First-principles data

SnLi2GeS4 [Cm, No. 8], -1.5% biaxial strain in the (100) plane by DFT-LDA -> theoretical band gap E_g 1.82 eV
Sn2Cd2S3Se [P4/mmm] by HSE06 hybrid DFT -> theoretical band gap E_g 0.00 eV
InSbSe4 [C2/m, No. 12], on the lattice of RhSbSe4 by HSEsol -> theoretical band gap E_g 0.00 eV
MoBa3N3 [Cmcm, No. 63] by GGA-PBEsol -> theoretical band gap E_g 0.00 eV
beta-diniobium carbide [P-31m, No. 162], +1.12% shear strain between [11-20] and [1-100] by r2SCAN meta-GGA -> theoretical band gap E_g 0.00 eV; vs measured: unstrained NbC0.5 (alloy, orthorhombic): band gap = 0 eV (a metal, no gap)
C9H5N [P-1, No. 2] by rVV10 -> theoretical band gap E_g 2.76 eV
Zn2Hg3Se5 [R3m, No. 160] by GAM -> theoretical band gap E_g 0.00 eV
C8H22N2O20 [P-1, No. 2], at 1.5 GPa by DSH (remark: doubtful: the cell's symmetry or starting geometry may have kept it from a lower structure) -> theoretical band gap E_g 7.50 eV; vs measured: C8H22N2O20 (P-1) at ambient pressure: optical gap = 4.01 eV
MoIr2Co [Ama2], +2% uniaxial strain along [100] by r2SCAN meta-GGA -> theoretical band gap E_g 0.00 eV
RuO4 [C2/c], +2% biaxial strain in the (001) plane by r2SCAN+D3(BJ) -> theoretical band gap E_g 2.60 eV
C10H10O4S2 [P-1], at 6 GPa by DD-r2SCANH -> theoretical band gap E_g 4.57 eV
Ga4SbBi3 [P-43m, No. 215] by HSE06 hybrid DFT -> theoretical band gap E_g 0.00 eV
PbCuOS [P4/nmm, No. 129] by HSE06 hybrid DFT -> theoretical band gap E_g 0.00 eV
Sn2Pt2S3Se5 [Pm] by r2SCAN+rVV10 -> theoretical band gap E_g 0.47 eV
VNb3Se8 [P-6m2, No. 187] by rVV10 -> theoretical band gap E_g 0.00 eV
RhLiNa2H6 [P-3m1, No. 164] by HSE06 hybrid DFT -> theoretical band gap E_g 3.99 eV
bismuth nickelate [R3c, No. 161], +2% uniaxial strain along [0001] by vdW-DF-cx -> theoretical band gap E_g 0.00 eV; vs measured: unstrained BiNiO3 (triclinic distorted perovskite, P-1): band gap = 1.1 eV (powder, soft X-ray emission and absorption)
ScBN2 [C2/m, No. 12], +2% uniaxial strain along [100], other dimensions held by r2SCAN meta-GGA -> theoretical band gap E_g 0.00 eV
Pt2Ta3ZrGe4 [Cm, No. 8], +1% uniaxial strain along [001], other dimensions held by HSE12+SOC -> theoretical band gap E_g 0.00 eV
C10H20MgO12 [P-1, No. 2], at 1 GPa by HLE17 -> theoretical band gap E_g 3.61 eV
Pb3GeO [Pm-3m, No. 221], on the lattice of Pb3SiO by HSE06 hybrid DFT -> theoretical band gap E_g 0.00 eV
InAl4As4Sb [I-4m2], at 8 GPa by HSE06 hybrid DFT -> theoretical band gap E_g 1.69 eV
Zr5Si4 [R-3m, No. 166], +2.25% biaxial strain in the (0001) plane, other dimensions held by SG4 -> theoretical band gap E_g 0.00 eV
LuY3La2O9 [P3m1, No. 156], -3.6% uniaxial strain along [0001], other dimensions held by GGA-PBEsol -> theoretical band gap E_g 3.85 eV